With GGA-PBEsol, we obtain for rutile molybdenum dioxide a volume of 11 Å³ per atom. Experiment gives it a volume of 11.02 Å³/atom (diffraction).

With r²SCAN, we obtain for tetragonal FeSnNi$_6$ [P4/mmm, no. 123] a magnetic moment of 0.7 μB per atom.

With r²SCAN, we obtain for perovskite yttrium chromite (-0.8% uniaxial strain along [100]) (remark: not the ground state) a magnetic moment of 0.6 μB per atom.

With r2SCAN+rVV10, we obtain for Sc2CuGaO5 [P3m1] a formation energy of -2.6 eV per atom.

Calculations on orthorhombic TiSi (titanium monosilicide) [Cmmm, no. 65] (+1.5% uniaxial strain along [001], other dimensions held) with r²SCAN yield a mean distance to the nearest neighbour of 2.659 Å, a shortest distance from Si to its first shell of neighbours of 2.659 Å and a longest distance from Si to its first shell of neighbours of 2.828 Å.

With rSCAN, we obtain for tetragonal CdRhCo$_2$C [P4/mmm, no. 123] (remark: doubtful) a volume of 12 Å³ per atom.

Calculations on triclinic Al$_4$Se$_4$BrClI$_2$ [P1, no. 1] (on the lattice of Al4Te4BrClI2) with PBEsol+D3(BJ) yield a calculated band gap of 1.8 eV.

Calculations on cubic Ni$_2$CoSn [F$\bar{4}$3m, no. 216] with rev-vdW-DF2 yield a density of states within about 0.2 eV of the Fermi level of 1.502 states/eV per atom, a mean Fermi velocity of 1.850 10⁵ m/s, a spin polarisation near the Fermi level of -49.42 % and a largest spin moment on one atom of 0.655 μB.

Calculations on Cd2SnSiP4 [I-4] with SCAN0 yield a calculated smallest direct gap of 2.823 eV.

Calculations on tetragonal Hf$_4$CB [I4$_1$md, no. 109] with optB86b-vdW yield a density of states within about 0.4 eV of the Fermi level of 0.744 states/eV per atom.

With mBEEF, we obtain for orthorhombic germanium monotelluride (at 2 GPa) (remark: doubtful: so small a gap may close between the k-points) a calculated band gap of 0.1 eV. In the lab, GeTe (R3m) at ambient pressure shows an optical gap of 0.8 eV (crystalline, approximate absorption edge, probably Burstein-shifted above the true gap).

Calculations on monoclinic SrPdIn$_3$Ga [Cm, no. 8] with optB88-vdW yield a density of states within about 0.4 eV of the Fermi level of 0.401 states/eV per atom.

With GGA-PBEsol, we obtain for cubic LiVPtZn [F$\bar{4}$3m, no. 216] (remark: without LO-TO splitting) a highest zone-center phonon of 433 cm⁻¹.

Calculations on tetragonal Ti$_2$Co [I4/mmm, no. 139] with HSE03 yield a magnetic moment of 0.2 μB per atom.

Calculations on monoclinic SrCaSnPbTe$_4$ [P2/m, no. 10] (+3% uniaxial strain along [010]) with r²SCAN yield a volume of 35 Å³ per atom.

With GGA-PBEsol, we obtain for tetragonal HfZrO$_4$ (HZO) [P$\bar{4}$m2, no. 115] (+2.4% biaxial strain in the (001) plane) a volume of 11 Å³ per atom.